* Sc4Al3N7 (C2/m): r2SCAN+SOC theoretical largest spacing between adjacent energy levels near the Fermi level 1.067 eV, theoretical energy separation between the highest filled and lowest empty states 1.067 eV
* In2GaTeSe2, neutral vacancy on the Ga sublattice (next to 1 In, 2 Se and 1 Te) in a sheet, 36-atom supercell: HSEsol theoretical largest spacing between adjacent energy levels near the Fermi level 1.726 eV, largest local spin magnetic moment μ_spin 0.141 Bohr magnetons
* chalcopyrite CuInS2 (I-42d), Ti atom occupying a Cu lattice site, 25% Ti doping: hybrid DFT (HSE06) (remark: doubtful: the moment doesn't fit the electron count, so bands are partly filled on this k-mesh) theoretical largest spacing between adjacent energy levels near the Fermi level 0.307 eV, theoretical energy separation between the highest filled and lowest empty states 0.000 eV, net magnetic moment of the simulation cell (spin only) 2 Bohr magnetons, largest local spin magnetic moment μ_spin 1.526 Bohr magnetons [experiment: undoped CuInS2 (I-42d): band gap = 1.55 eV (bulk)]
* ordered MoSe1.25Te0.75 (Pm), neutral vacancy on the Te sublattice (site 2 of 3), 24-atom supercell: DD-r2SCANH theoretical largest spacing between adjacent energy levels near the Fermi level 0.526 eV, theoretical energy separation between the highest filled and lowest empty states 0.526 eV
* orthorhombic BeSiN2 (Pna21): optB88-vdW theoretical largest spacing between adjacent energy levels near the Fermi level 5.330 eV, theoretical energy separation between the highest filled and lowest empty states 5.330 eV
* GaAlS3 (P1), neutral Al vacancy (4-fold site), 30-atom cell: HSE06@PBE theoretical largest spacing between adjacent energy levels near the Fermi level 1.056 eV, theoretical energy separation between the highest filled and lowest empty states 1.049 eV, net magnetic moment of the simulation cell (spin only) 1 Bohr magnetons, largest local spin magnetic moment μ_spin 0.292 Bohr magnetons
* Sc7CoBr12 (R-3), Hf atom occupying a Sc lattice site (next to 5 Br and 1 Co), 7.14% Hf doping: hybrid DFT (HSE06) (remark: doubtful) theoretical largest spacing between adjacent energy levels near the Fermi level 0.747 eV
* CsScMo2O8 (P-3m1), W atom occupying a Mo lattice site, sublattice concentration 1/6: hybrid DFT (HSE06) theoretical largest spacing between adjacent energy levels near the Fermi level 5.286 eV, theoretical energy separation between the highest filled and lowest empty states 5.286 eV
* Ga3Al3B2P8 (R3m), N atom occupying a P lattice site (site 1 of 8), sublattice concentration 1/24: HSEsol theoretical largest spacing between adjacent energy levels near the Fermi level 1.336 eV, theoretical energy separation between the highest filled and lowest empty states 1.336 eV
* Cd2Zn2Se3Te (Cm), As atom occupying a Se lattice site (site 1 of 6), sublattice concentration 1/12: r2SCAN+rVV10 theoretical largest spacing between adjacent energy levels near the Fermi level 0.882 eV, theoretical energy separation between the highest filled and lowest empty states 0.000 eV
* CdS (R3m), neutral vacancy on the S sublattice (site 4 of 4), 32-atom supercell: revM06 theoretical largest spacing between adjacent energy levels near the Fermi level 3.333 eV, theoretical energy separation between the highest filled and lowest empty states 3.333 eV [experiment: undoped CdS (P63mc): band gap = 2.45 eV (298 K)]
* 3R-GaSe, Mo atom occupying a Ga lattice site (site 2 of 2), sublattice concentration 1/14: rVV10 (remark: doubtful) theoretical largest spacing between adjacent energy levels near the Fermi level 0.304 eV [experiment: undoped GaSe (R3m): band gap = 2.0 eV]
* Ca2HgI4 (R-3m), neutral Hg vacancy, 28-atom cell: DFT-LDA theoretical largest spacing between adjacent energy levels near the Fermi level 3.128 eV, theoretical energy separation between the highest filled and lowest empty states 3.128 eV
* CdZn7S8 (Pm), In substituting for Zn (site 4 of 7), 1 in 14: hybrid DFT (HSE06) theoretical largest spacing between adjacent energy levels near the Fermi level 2.208 eV, theoretical energy separation between the highest filled and lowest empty states 0.000 eV
* VB2F8 (C2/m), neutral B vacancy, 33-atom cell: r2SCAN+rVV10 theoretical largest spacing between adjacent energy levels near the Fermi level 2.461 eV, theoretical energy separation between the highest filled and lowest empty states 0.000 eV
* SrCaMnO4 (I4mm), neutral Mn-on-Sr antisite, 28-atom supercell: DD-r2SCANH theoretical largest spacing between adjacent energy levels near the Fermi level 1.998 eV, theoretical energy separation between the highest filled and lowest empty states 1.998 eV, net magnetic moment of the simulation cell (spin only) 5 Bohr magnetons, largest local spin magnetic moment μ_spin 4.322 Bohr magnetons
* Zn3V2O8 (Cmce), Ag atom occupying a Zn lattice site (site 2 of 2), sublattice concentration 1/6: DFT (PBEsol) (remark: doubtful) theoretical largest spacing between adjacent energy levels near the Fermi level 1.698 eV [experiment: undoped Zn3V2O8 (Cmce): band gap = 2.96 eV (powder, UV-vis absorption edge with integrating sphere)]
* Y4Zr3O12 (P-1), P atom occupying an O lattice site (site 1 of 6), sublattice concentration 1/24: revPBE0 (remark: doubtful) theoretical largest spacing between adjacent energy levels near the Fermi level 2.478 eV
* ScIn2N3 (Immm): PBE0-1/3 theoretical largest spacing between adjacent energy levels near the Fermi level 3.110 eV, theoretical energy separation between the highest filled and lowest empty states 3.110 eV
* LiNbO2 (P63/mmc), Pt substituting for Nb, 1 in 8: B3PW91 (remark: doubtful: the run may have ended in a false, metastable or unconverged electronic or spin state) theoretical largest spacing between adjacent energy levels near the Fermi level 0.267 eV, theoretical energy separation between the highest filled and lowest empty states 0.000 eV, net magnetic moment of the simulation cell (spin only) 0.500 Bohr magnetons, largest local spin magnetic moment μ_spin 0.084 Bohr magnetons
* ZnTe (P6422), Rh atom occupying a Zn lattice site, sublattice concentration 1/12: evGW0@r2SCAN theoretical largest spacing between adjacent energy levels near the Fermi level 0.576 eV, theoretical energy separation between the highest filled and lowest empty states 0.576 eV [experiment: undoped ZnTe (zinc blende, F-43m): band gap = 2.25 eV]
* Cs2SiF6 (Fm-3m), Sb substituting for Si, 1 in 4: BEEF-vdW theoretical largest spacing between adjacent energy levels near the Fermi level 3.389 eV, theoretical energy separation between the highest filled and lowest empty states 0.375 eV
* VNbO4 (C2/c): PBE0 (remark: doubtful) theoretical largest spacing between adjacent energy levels near the Fermi level 2.547 eV
* Ga8TeSe5S2 (P1), neutral Ga vacancy (site 3 of 8), 32-atom cell: HSE06+D3(BJ) (remark: doubtful) theoretical largest spacing between adjacent energy levels near the Fermi level 1.221 eV, net magnetic moment of the simulation cell (spin only) 0.500 Bohr magnetons, largest local spin magnetic moment μ_spin 0.185 Bohr magnetons